| Crystal | Space group | Case | Functional | Remark | Result | expt. |
|---|---|---|---|---|---|---|
| BiSbSe2Cl2 | P21/m | - | PBE+D3(BJ) | - | ⟨d⟩ from the Cl site to its 2 NNs 2.892 angstrom | - |
| orthorhombic PtSi | Pnma | - | SevenNet-0 (machine-learned potential) | - | atomic volume 15.4 Å^3/atom | volume 14.95 Å³/atom (diffraction) |
| trigonal ordered Mg₀.₅Zn₀.₅O | P3m1 | P3m1 order with 17% unlike pairs | DFT (PBE) | - | ΔE relative to the P3m1 ordered structure (33% unlike pairs) 2.051 meV per atom | - |
| monoclinic Pb₂Sn₈Se₅Te₅ | Cm | -0.8% biaxial strain in the (001) plane | DFT (PBEsol) | - | E_strained − E_unstrained 0.938 meV per atom; direction-averaged in-plane stress σip (positive for tension) -0.653 GPa | - |
| Sr2ZrNbO6 | P4/mmm | - | DFT (PBE) | - | single-crystal elastic constant C33 325.5 GPa; single-crystal elastic constant C44 62.18 GPa | - |
| tetragonal Ba₂AlTaO₆ | P4/mmm | - | GW (G0W0 from PBE) | - | theoretical Eg^dir 2.892 eV | - |
| ScTaO4 | Cmc21 | - | DFT (PBEsol) | - | atomic volume 12.7 Å^3/atom | - |
| CoO₂ | - | 2D sheet, +0.8% uniaxial strain in its plane, at right angles to a shortest lattice vector | DFT-LDA | doubtful: the smearing may have much effect on the result | electron spin polarization in an energy window around EF -59.64 %; highest spin moment of any atom 0.694 μB | - |
| OsPt2Ni | P4/mmm | - | DFT (PBEsol) | - | density 19.42 g cm⁻³; mean NN distance 2.675 angstrom; lattice parameter along the a axis 3.783 angstrom; cell length c 3.818 angstrom; ⟨d⟩ from the Os site to its 12 NNs 2.683 angstrom | - |
| Li2MnCoP2 | P-4m2 | +0.5% biaxial strain in the (001) plane | DFT (PBEsol) | - | atomic volume 13.3 Å^3/atom | - |
| orthorhombic Ga₂BP₃ | Imm2 | - | r2SCAN meta-GGA | - | theoretical Eg 1.04 eV | - |
| orthorhombic Sb₂Se₃ | Pnma | - | PBE+D3(BJ) | - | density 6.056 g cm⁻³; mean NN distance 2.692 angstrom; lattice parameter along the a axis 11.67 angstrom; lattice parameter b 3.990 angstrom; cell length c 11.31 angstrom; mean radius of the first coordination shell around the selenium site 2.780 angstrom | density 5.81 g/cm³ (orthorhombic), a = 11.68 Å (300 K, on the paper's own axes) |